formula	space group	system	method	computed energy gap [eV]	observed
LiMgN	F-43m	-	HSE06	3.5	LiMgN (alloy, Fm-3m): band gap = 3.3 eV
InPSe2S2	C2	-	HSE06+D3	2.7	-
Zn7Ga2	P-31m	-	r²SCAN	0.0	-
CaTe	F-43m	no spin	r²SCAN+rVV10	3.3	CaTe (Fm-3m): optical gap = 4.1 eV
GaAlO3	P2/c	-	HSE06	6.0	GaAlO3 (alloy, R-3c): band gap = 6.45 eV (film, XPS energy-loss onset)
Ca7MgZn8O16	P1	-	r²SCANh	3.4	-
Tl4CaTe3	I4/mcm	-	HSE06	0.5	-
Be2BPN4	Pc	-	DD-r²SCANH	7.5	-